Computed values

tetragonal PbTiO3 (P4mm) was studied in DFT (PBE), where its softest optical mode frequency at q = 0 (negative if unstable) equals 94.90 cm⁻¹ and its mean electronic dielectric constant ε_∞ equals 6.148. As measured, it has an electronic permittivity of 6.25.

Within DFT (PBEsol), rhombohedral ordered Ge₀.₂₅Si₀.₇₅ (No. 160) (P = 3 GPa) (remark: without LO-TO splitting) is found to have a highest-frequency Γ mode without LO–TO splitting of 509 cm⁻¹. Experiment gives Ge0.25Si0.75 (diamond-type random alloy, Fd-3m) a highest zone-centre phonon of 502 cm⁻¹ (film, 300 K, Raman scattering).

Within PBEsol+D3, monoclinic ordered Ge₀.₂₅Si₀.₇₅O₂ (No. 5) is found to have a harmonic average of the effective mass of holes over crystal directions of 2.333 m_e.

Ruddlesden-Popper SnBa₂O₄ was studied in HSE06@PBE, where its computed minimum vertical band gap equals 4.385 eV.

Within r2SCAN meta-GGA, monoclinic NiCo₂Cs₃F₉ (No. 8) is found to have a maximum spin magnetic moment on a single atom of 2.740 μB.

Within DFT (PBE), B2 AgMg (No. 221) (remark: without LO-TO splitting) is found to have a highest-frequency Γ mode without LO–TO splitting of 195 cm⁻¹.

Within PET-MAD-S 1.6 (machine-learned potential), monoclinic Zn₃Cd₄BeTe₈ (No. 6) is found to have a formation energy per atom of -0.5 eV/atom.

Within DFT (PBEsol), tetragonal TiHfCN (No. 123) is found to have a mean atomic volume of 11 Å^3/atom.

Within rev-vdW-DF2, tetragonal SnMgO₂ (No. 99) is found to have a mean atomic volume of 18 Å^3/atom.

Within rev-vdW-DF2, trigonal ordered W₀.₅Mo₀.₅S₀.₅Te₁.₅ (No. 156) is found to have an a-axis lattice constant of 3.436 Å, a lattice parameter c of 13.67 Å, a density of 8.255 g cm⁻³, an average nearest-neighbor distance ⟨d_NN⟩ of 2.633 Å, a min. S–1NN distance of 2.461 Å and a longest S bond length in the first coordination shell of 2.461 Å.

Within r2SCAN meta-GGA, monoclinic Ta₃ZrSi₄ (No. 6) is found to have a mean density of states in a window of roughly ±0.2 eV centred on E_F of 0.458 states/eV per atom.

TmAg2In (Fm-3m) was studied in DFT (PBEsol), where its formation energy per atom equals -0.3 eV/atom.

Al2PSb (R3m) was studied in DFT (PBE) (remark: without LO-TO splitting), where its highest-frequency Γ mode without LO–TO splitting equals 404 cm⁻¹.

B2 RuAl (Pm-3m) (+2.4% uniaxial strain along [110], other dimensions held) was studied in DFT (PBEsol), where its mean density of states in a window of roughly ±0.2 eV centred on E_F equals 0.796 states/eV per atom, its average electron speed at the Fermi level equals 5.544 10⁵ m/s, its strain energy equals 8.715 meV/atom and its axial stress under uniaxial loading (tensile positive) equals 8.377 GPa.

tetragonal HfCdNa₂O₄ (No. 119) (P = 3 GPa) was studied in DFT (PBEsol), where its mean atomic volume equals 12 Å^3/atom.

Within DFT (PBEsol), orthorhombic FeTeS (No. 31) (+6.75% [001]/[100] shear strain) (remark: without LO-TO splitting) is found to have a highest-frequency Γ mode without LO–TO splitting of 366 cm⁻¹.

Within DFT (PBEsol), trigonal ZnCdMg₄O₆ (No. 164) (uniaxially strained by +2% along [112̄0]) is found to have a harmonic average of the effective mass of holes over crystal directions of 1.251 m_e, a strain energy of 2.725 meV/atom and an axial stress under uniaxial loading (tensile positive) of 4.479 GPa.

Within r2SCAN meta-GGA, an isolated sheet of ReMoTe₄ is found to have a workfunction of 4.5 eV.

Within PBE+D3(BJ), hexagonal SbVSe₄ (No. 187) (ε_biax = -2% in the (0001) plane) is found to have a mean density of states in a window of roughly ±0.2 eV centred on E_F of 0.453 states/eV per atom, a DOS spin polarization near E_F of -28.42 %, a maximum spin magnetic moment on a single atom of 0.926 μB, a strain energy of 7.719 meV/atom and a direction-averaged in-plane stress σ_ip (positive for tension) of -2.494 GPa.

Within optB88-vdW, cubic ordered In₀.₂₅Ga₀.₇₅Sb (No. 215) (ε_biax = -1.5% in the (111) plane) (remark: doubtful: it includes the strain energy of another functional's geometry) is found to have a strain energy of 4.100 meV/atom.

Within DFT (PBE), ZnAl2SnN4 (Pm) is found to have a computed minimum vertical band gap of 0.822 eV.

tetragonal Ni₃PtPd₃Fe (No. 115) was studied in EAM (force field) (remark: without LO-TO splitting), where its highest-frequency Γ mode without LO–TO splitting equals 256 cm⁻¹.

Within DFT (PBE), tetragonal WGeO₄ (No. 123) is found to have a mean density of states in a window of roughly ±0.2 eV centred on E_F of 0.536 states/eV per atom.

Within DFT (PBE), tetragonal SnF₂ (No. 92) is found to have an a-axis lattice constant of 5.287 Å, a density of 4.338 g cm⁻³ and a longest Sn bond length in the first coordination shell of 2.367 Å. Measurements on SnF2 (monoclinic, C2/c) find a density of 4.8749 g/cm³ (single crystal, 293 K, buoyancy).